{"compound": "Au8In2Bi", "space_group": "P-1", "method": "r2SCAN meta-GGA", "remark": "metallic, and in good metals electrons carry most of the heat", "K/μ": 5.16, "longitudinal sound velocity v_L [km/s]": 2.65, "transverse speed of sound [km/s]": 1.04, "mean sound velocity v_m [km/s]": 1.18, "Debye temperature (Θ_D) [K]": 128, "minimum lattice thermal conductivity κ_min [W m-1 K-1]": 0.35}
{"compound": "cubic Mg₆GaO₈", "space_group": "Fm3̄m", "method": "r2SCAN meta-GGA", "remark": "metallic, and in good metals electrons carry most of the heat", "K/μ": 1.52, "longitudinal sound velocity v_L [km/s]": 8.49, "transverse speed of sound [km/s]": 5.03, "mean sound velocity v_m [km/s]": 5.57, "Debye temperature (Θ_D) [K]": 773, "minimum lattice thermal conductivity κ_min [W m-1 K-1]": 2.2}
{"compound": "monoclinic KFePdO₄", "space_group": "P2/m", "method": "r2SCAN+U", "K/μ": 1.91, "longitudinal sound velocity v_L [km/s]": 5.56, "transverse speed of sound [km/s]": 3.09, "mean sound velocity v_m [km/s]": 3.44, "Debye temperature (Θ_D) [K]": 422, "minimum lattice thermal conductivity κ_min [W m-1 K-1]": 1.1}
{"compound": "Mg3NF3", "space_group": "Pm-3m", "method": "r2SCAN meta-GGA", "K/μ": 1.29, "longitudinal sound velocity v_L [km/s]": 8.69, "transverse speed of sound [km/s]": 5.36, "mean sound velocity v_m [km/s]": 5.92, "Debye temperature (Θ_D) [K]": 801, "minimum lattice thermal conductivity κ_min [W m-1 K-1]": 2.2}
{"compound": "C15H12BrFN2O4", "space_group": "P1", "method": "r2SCAN+rVV10", "K/μ": 2.26, "longitudinal sound velocity v_L [km/s]": 3.38, "transverse speed of sound [km/s]": 1.78, "mean sound velocity v_m [km/s]": 1.99, "Debye temperature (Θ_D) [K]": 274, "minimum lattice thermal conductivity κ_min [W m-1 K-1]": 0.83}
{"compound": "hexagonal NbMnAs", "space_group": "P6̄2m", "method": "r2SCAN meta-GGA", "remark": "metallic, and in good metals electrons carry most of the heat", "K/μ": 1.86, "longitudinal sound velocity v_L [km/s]": 5.62, "transverse speed of sound [km/s]": 3.14, "mean sound velocity v_m [km/s]": 3.50, "Debye temperature (Θ_D) [K]": 421, "minimum lattice thermal conductivity κ_min [W m-1 K-1]": 1.1}
{"compound": "Y2ScSnC", "space_group": "P4/mmm", "method": "r2SCAN meta-GGA", "remark": "metallic, and in good metals electrons carry most of the heat", "K/μ": 1.28, "longitudinal sound velocity v_L [km/s]": 5.92, "transverse speed of sound [km/s]": 3.66, "mean sound velocity v_m [km/s]": 4.04, "Debye temperature (Θ_D) [K]": 430, "minimum lattice thermal conductivity κ_min [W m-1 K-1]": 0.94}
{"compound": "orthorhombic SrPdCu₂Ga", "space_group": "Imm2", "method": "r2SCAN meta-GGA", "remark": "metallic, and in good metals electrons carry most of the heat", "K/μ": 4.77, "longitudinal sound velocity v_L [km/s]": 3.82, "transverse speed of sound [km/s]": 1.54, "mean sound velocity v_m [km/s]": 1.75, "Debye temperature (Θ_D) [K]": 196, "minimum lattice thermal conductivity κ_min [W m-1 K-1]": 0.55}
{"compound": "monoclinic La₂PdPt", "space_group": "P2₁/m", "method": "r2SCAN meta-GGA", "remark": "metallic, and in good metals electrons carry most of the heat", "K/μ": 3.93, "longitudinal sound velocity v_L [km/s]": 3.35, "transverse speed of sound [km/s]": 1.46, "mean sound velocity v_m [km/s]": 1.65, "Debye temperature (Θ_D) [K]": 167, "minimum lattice thermal conductivity κ_min [W m-1 K-1]": 0.40}
{"compound": "tetragonal Ba₂Sr₄Sb₃F₂", "space_group": "I4/mmm", "method": "r2SCAN+rVV10", "remark": "metallic, and in good metals electrons carry most of the heat", "K/μ": 1.72, "longitudinal sound velocity v_L [km/s]": 3.79, "transverse speed of sound [km/s]": 2.17, "mean sound velocity v_m [km/s]": 2.41, "Debye temperature (Θ_D) [K]": 227, "minimum lattice thermal conductivity κ_min [W m-1 K-1]": 0.45}
{"compound": "tetragonal Pd₅Cu₄Ag", "space_group": "P4/mmm", "method": "r2SCAN meta-GGA", "remark": "metallic, and in good metals electrons carry most of the heat", "K/μ": 3.49, "longitudinal sound velocity v_L [km/s]": 4.58, "transverse speed of sound [km/s]": 2.08, "mean sound velocity v_m [km/s]": 2.35, "Debye temperature (Θ_D) [K]": 292, "minimum lattice thermal conductivity κ_min [W m-1 K-1]": 0.85}
{"compound": "β′-TaRu", "method": "r2SCAN meta-GGA", "remark": "metallic, and in good metals electrons carry most of the heat", "K/μ": 3.38, "longitudinal sound velocity v_L [km/s]": 5.03, "transverse speed of sound [km/s]": 2.32, "mean sound velocity v_m [km/s]": 2.61, "Debye temperature (Θ_D) [K]": 310, "minimum lattice thermal conductivity κ_min [W m-1 K-1]": 0.86}
{"compound": "orthorhombic Mg₂Rh₅B₄", "space_group": "Fmmm", "method": "r2SCAN meta-GGA", "remark": "metallic, and in good metals electrons carry most of the heat", "K/μ": 2.28, "longitudinal sound velocity v_L [km/s]": 6.28, "transverse speed of sound [km/s]": 3.31, "mean sound velocity v_m [km/s]": 3.70, "Debye temperature (Θ_D) [K]": 470, "minimum lattice thermal conductivity κ_min [W m-1 K-1]": 1.3}
{"compound": "monoclinic CaNiP₄O₁₂", "space_group": "C2/c", "method": "r2SCAN+U", "K/μ": 1.69, "longitudinal sound velocity v_L [km/s]": 5.77, "transverse speed of sound [km/s]": 3.32, "mean sound velocity v_m [km/s]": 3.69, "Debye temperature (Θ_D) [K]": 471, "minimum lattice thermal conductivity κ_min [W m-1 K-1]": 1.3}
{"compound": "cubic LiTiPdGa", "space_group": "F4̄3m", "method": "r2SCAN meta-GGA", "K/μ": 1.90, "longitudinal sound velocity v_L [km/s]": 5.67, "transverse speed of sound [km/s]": 3.15, "mean sound velocity v_m [km/s]": 3.51, "Debye temperature (Θ_D) [K]": 432, "minimum lattice thermal conductivity κ_min [W m-1 K-1]": 1.1}
{"compound": "triclinic Au₃Sb₂Te₂", "space_group": "P1̄", "method": "r2SCAN+rVV10", "remark": "metallic, and in good metals electrons carry most of the heat", "K/μ": 3.16, "longitudinal sound velocity v_L [km/s]": 2.44, "transverse speed of sound [km/s]": 1.15, "mean sound velocity v_m [km/s]": 1.29, "Debye temperature (Θ_D) [K]": 129, "minimum lattice thermal conductivity κ_min [W m-1 K-1]": 0.29}
{"compound": "cubic ScCoRuSi", "space_group": "F4̄3m", "method": "r2SCAN meta-GGA", "K/μ": 1.84, "longitudinal sound velocity v_L [km/s]": 6.93, "transverse speed of sound [km/s]": 3.89, "mean sound velocity v_m [km/s]": 4.33, "Debye temperature (Θ_D) [K]": 546, "minimum lattice thermal conductivity κ_min [W m-1 K-1]": 1.5}
{"compound": "H-type La₂Si₂O₇", "method": "r2SCAN meta-GGA", "K/μ": 2.74, "longitudinal sound velocity v_L [km/s]": 6.10, "transverse speed of sound [km/s]": 3.02, "mean sound velocity v_m [km/s]": 3.39, "Debye temperature (Θ_D) [K]": 424, "minimum lattice thermal conductivity κ_min [W m-1 K-1]": 1.2}
{"compound": "orthorhombic RhCuZn₆", "space_group": "Pmm2", "method": "r2SCAN meta-GGA", "remark": "metallic, and in good metals electrons carry most of the heat", "K/μ": 2.55, "longitudinal sound velocity v_L [km/s]": 4.77, "transverse speed of sound [km/s]": 2.42, "mean sound velocity v_m [km/s]": 2.71, "Debye temperature (Θ_D) [K]": 340, "minimum lattice thermal conductivity κ_min [W m-1 K-1]": 0.95}
{"compound": "La2SbS5", "space_group": "Pbam", "method": "r2SCAN meta-GGA", "remark": "metallic, and in good metals electrons carry most of the heat", "K/μ": 1.90, "longitudinal sound velocity v_L [km/s]": 5.10, "transverse speed of sound [km/s]": 2.84, "mean sound velocity v_m [km/s]": 3.16, "Debye temperature (Θ_D) [K]": 331, "minimum lattice thermal conductivity κ_min [W m-1 K-1]": 0.74}
{"compound": "tetragonal Ti₅Ni₄Ru", "space_group": "P4/mmm", "method": "r2SCAN meta-GGA", "remark": "metallic, and in good metals electrons carry most of the heat", "K/μ": 3.46, "longitudinal sound velocity v_L [km/s]": 6.00, "transverse speed of sound [km/s]": 2.74, "mean sound velocity v_m [km/s]": 3.09, "Debye temperature (Θ_D) [K]": 385, "minimum lattice thermal conductivity κ_min [W m-1 K-1]": 1.1}
{"compound": "Sc3ZnN", "space_group": "Pm-3m", "method": "r2SCAN meta-GGA", "remark": "metallic, and in good metals electrons carry most of the heat", "K/μ": 1.24, "longitudinal sound velocity v_L [km/s]": 7.49, "transverse speed of sound [km/s]": 4.67, "mean sound velocity v_m [km/s]": 5.15, "Debye temperature (Θ_D) [K]": 598, "minimum lattice thermal conductivity κ_min [W m-1 K-1]": 1.4}
{"compound": "La3Co4Ga2", "space_group": "C2/m", "method": "r2SCAN meta-GGA", "remark": "metallic, and in good metals electrons carry most of the heat", "K/μ": 3.37, "longitudinal sound velocity v_L [km/s]": 3.78, "transverse speed of sound [km/s]": 1.74, "mean sound velocity v_m [km/s]": 1.96, "Debye temperature (Θ_D) [K]": 215, "minimum lattice thermal conductivity κ_min [W m-1 K-1]": 0.55}
{"compound": "triclinic C₄H₆CdClN₃O₃S", "space_group": "P1̄", "method": "r2SCAN+rVV10", "K/μ": 2.06, "longitudinal sound velocity v_L [km/s]": 4.23, "transverse speed of sound [km/s]": 2.30, "mean sound velocity v_m [km/s]": 2.56, "Debye temperature (Θ_D) [K]": 348, "minimum lattice thermal conductivity κ_min [W m-1 K-1]": 1.0}
{"compound": "monoclinic Sc₅TiN₆", "space_group": "C2/m", "method": "r2SCAN meta-GGA", "remark": "metallic, and in good metals electrons carry most of the heat", "K/μ": 1.27, "longitudinal sound velocity v_L [km/s]": 10.2, "transverse speed of sound [km/s]": 6.29, "mean sound velocity v_m [km/s]": 6.94, "Debye temperature (Θ_D) [K]": 929, "minimum lattice thermal conductivity κ_min [W m-1 K-1]": 2.6}
{"compound": "tetragonal Ta₂Nb₅", "space_group": "I4/mmm", "method": "r2SCAN meta-GGA", "remark": "metallic, and in good metals electrons carry most of the heat", "K/μ": 6.10, "longitudinal sound velocity v_L [km/s]": 4.52, "transverse speed of sound [km/s]": 1.66, "mean sound velocity v_m [km/s]": 1.88, "Debye temperature (Θ_D) [K]": 214, "minimum lattice thermal conductivity κ_min [W m-1 K-1]": 0.63}
{"compound": "monoclinic Ba₃Zn₆Si₄TeO₂₀", "space_group": "C2/m", "method": "r2SCAN meta-GGA", "K/μ": 2.38, "longitudinal sound velocity v_L [km/s]": 5.84, "transverse speed of sound [km/s]": 3.03, "mean sound velocity v_m [km/s]": 3.39, "Debye temperature (Θ_D) [K]": 426, "minimum lattice thermal conductivity κ_min [W m-1 K-1]": 1.2}
{"compound": "tetragonal Y₂Cu₄AlSi₃", "space_group": "P4̄m2", "method": "r2SCAN meta-GGA", "remark": "metallic, and in good metals electrons carry most of the heat", "K/μ": 1.77, "longitudinal sound velocity v_L [km/s]": 6.09, "transverse speed of sound [km/s]": 3.46, "mean sound velocity v_m [km/s]": 3.84, "Debye temperature (Θ_D) [K]": 456, "minimum lattice thermal conductivity κ_min [W m-1 K-1]": 1.1}
{"compound": "tetragonal LaNiIrGe₂", "space_group": "P4/nmm", "method": "r2SCAN meta-GGA", "remark": "metallic, and in good metals electrons carry most of the heat", "K/μ": 1.81, "longitudinal sound velocity v_L [km/s]": 4.93, "transverse speed of sound [km/s]": 2.78, "mean sound velocity v_m [km/s]": 3.09, "Debye temperature (Θ_D) [K]": 354, "minimum lattice thermal conductivity κ_min [W m-1 K-1]": 0.86}
{"compound": "monoclinic B₄C", "space_group": "Cm", "method": "r2SCAN meta-GGA", "K/μ": 1.16, "longitudinal sound velocity v_L [km/s]": 14.4, "transverse speed of sound [km/s]": 9.14, "mean sound velocity v_m [km/s]": 10.0, "Debye temperature (Θ_D) [K]": 1548, "minimum lattice thermal conductivity κ_min [W m-1 K-1]": 4.9, "measured": "B4C (R-3m): longitudinal speed of sound = 14.08 km/s (ceramic, average over several tests, plate impact tests), transverse speed of sound = 8.9 km/s (polycrystal, ultrasonic), Debye temperature = 1370 K (calorimetric)"}
{"compound": "hexagonal VMoGaC", "space_group": "P6̄m2", "method": "r2SCAN meta-GGA", "remark": "metallic, and in good metals electrons carry most of the heat", "K/μ": 1.60, "longitudinal sound velocity v_L [km/s]": 6.89, "transverse speed of sound [km/s]": 4.02, "mean sound velocity v_m [km/s]": 4.46, "Debye temperature (Θ_D) [K]": 572, "minimum lattice thermal conductivity κ_min [W m-1 K-1]": 1.5}
{"compound": "AlO(OH)", "space_group": "Cmc21", "method": "r2SCAN+rVV10", "K/μ": 1.54, "longitudinal sound velocity v_L [km/s]": 8.37, "transverse speed of sound [km/s]": 4.94, "mean sound velocity v_m [km/s]": 5.48, "Debye temperature (Θ_D) [K]": 818, "minimum lattice thermal conductivity κ_min [W m-1 K-1]": 2.6, "measured": "AlO(OH) (Pmn21): longitudinal speed of sound = 10.04 km/s (single crystal, 295 K, Brillouin scattering), transverse speed of sound = 6.41 km/s (single crystal, 295 K, Brillouin scattering)"}